Simulation summary

1. Cd3Mn3S2Se4 in No. 164: PBEsol+SOC (remark: not the ground state) net magnetic moment 1.14 μB per atom
2. MnZn12 in Im-3: AM05 net magnetic moment 0.17 μB per atom
3. Al7As5Sb2 in R3m: PET-OMat-S (machine-learned potential) bulk modulus 60 GPa
4. BaSrPdMg in R3m: optB86b-vdW (remark: doubtful) mean Fermi velocity 2.884 10⁵ m/s
5. orthorhombic barium disilicide, (010)-plane biaxial strain: +1.6%, cell clamped out of plane: PBEsol0 calculated smallest direct gap 2.164 eV [lab value: BaSi2 (Pnma): smallest direct gap 1.39 eV (film, 500 nm, 295 K, direct absorption edge from photocurrent spectrum)]
6. In5N3As2 in No. 160: DFT (r2SCAN) volume 20.1 Å³ per atom
7. BeInAlTeSe3 in No. 1: DFT (r2SCAN) transverse speed of sound in a polycrystal 2.303 km/s, elastic Debye temperature 257.3 K
8. AuCuSc2O4 in No. 187, external pressure of 4 GPa: hybrid DFT (HSE06) (remark: without LO-TO splitting) highest zone-center phonon frequency 753 cm⁻¹
9. As4S3O in No. 1: r²SCAN+D3(BJ) volume 22.3 Å³ per atom
10. vacancy-ordered double perovskite rubidium hexachlorozirconate: hybrid DFT (HSE06) volume 31.0 Å³ per atom [lab value: volume 29.29 Å³/atom (diffraction)]
11. TaIr2In in Fm-3m: AM05 density of states within about 0.2 eV of the Fermi level 1.248 states/eV per atom, mean Fermi velocity 2.476 10⁵ m/s
12. Cd5ZnSSe5 in R3, -0.5% biaxial strain in the (0001) plane: HSE12s calculated band gap 1.86 eV
13. galena (lead(II) sulfide): LC-ωPBE calculated smallest direct gap 4.664 eV [lab value: smallest direct gap 0.41 eV (rocksalt, 300 K)]
14. Ge3Si in No. 115, external pressure of 4 GPa: hybrid DFT (HSE06) calculated smallest direct gap 1.198 eV
15. SrNi2As2 in No. 164: DFT (PBEsol) resistivity at 300 K 17.3 μΩ cm
16. PbCd5Te5S in No. 146: DFT (r2SCAN) formation energy -0.52 eV per atom
17. CdMgPtSb in No. 216: N12-SX density of states within about 0.2 eV of the Fermi level 0.437 states/eV per atom, mean Fermi velocity 9.005 10⁵ m/s
18. InZn2 in No. 139: HSEsol calculated band gap 0.00 eV
19. Al3N2P in No. 44, +0.8% (001) biaxial strain: DFT (r2SCAN) lowest optical phonon at the zone centre (negative if imaginary) 200.4 cm⁻¹
20. Mg2NiCu3 in R-3m, on the lattice of Mg2IrCu3: DFT (PBEsol) resistivity from phonons at 300 K (in the basal plane) 5.686 μΩ cm, resistivity from phonons at 300 K (along c) 16.91 μΩ cm, electron-phonon coupling constant λ 0.167, electrons' mean free path at 300 K 19.45 nm
21. Ba2AgO3 in No. 71: GAM formation energy -1.57 eV per atom
22. MgLaCuZn in No. 216, in the MgScCuZn lattice: DFT (PBEsol) electron-phonon coupling constant λ 0.297, electrons' mean free path at 300 K 9.917 nm
23. Sr2MgAu in No. 38: DFT (r2SCAN) density of states within about 0.2 eV of the Fermi level 0.677 states/eV per atom, mean Fermi velocity 4.274 10⁵ m/s, Drude plasma energy (mean over directions) 3.618 eV, resistivity times mean free path, ρλ (mean over directions) 21.33 10⁻¹⁶ Ω m²
24. Rb2CaCl2I2 in No. 139: DFT (r2SCAN) formation energy -2.25 eV per atom
25. Sc2In2AlN5 in R3m, at 8 GPa: DD-r²SCANH calculated smallest direct gap 3.888 eV
26. InSn in P4/mmm: optB88-vdW lowest optical phonon at the zone centre (negative if imaginary) 22.16 cm⁻¹
27. ZrMoS4 in No. 8: PBEsol+DMFT largest lasting moment of a d shell in the paramagnet 0.309 μB, largest instantaneous moment of a d shell 1.770 μB, mass enhancement of the quasiparticles 1.135
28. Al4P3As in No. 121: DFT (r2SCAN) lattice constant a 5.522 Å, lattice constant c 11.04 Å, density 2.720 g/cm³, mean distance to the nearest neighbour 2.380 Å, shortest distance from P to its first shell of neighbours 2.369 Å, longest distance from P to its first shell of neighbours 2.378 Å
29. Sr2PtAl in No. 160: DFT (PBEsol) lowest optical phonon at the zone centre (negative if imaginary) 70.02 cm⁻¹
30. Zr2Ti2AsSb in I4mm: PBEsol+DMFT largest lasting moment of a d shell in the paramagnet 0.254 μB, largest instantaneous moment of a d shell 1.661 μB, mass enhancement of the quasiparticles 1.220
31. Ba2NbS2Se2 in No. 139: DFT (PBEsol) resistivity at 300 K 81.2 μΩ cm
32. MoVN in No. 156: DFT (PBEsol) volume 11.2 Å³ per atom